[DFT-HSE06] VOF2 (space group C2/c): largest spin moment on one atom = 1.047 μB
[DFT-HSE06] SrMnSb2 (space group P4/nmm), ε_biax = +1.5% in the (001) plane: largest spin moment on one atom = 4.465 μB; vs expt.: unstrained SrMnSb2 (orthorhombic Pnma): ordered moment = 3.8 μB (for Mn, neutron diffraction)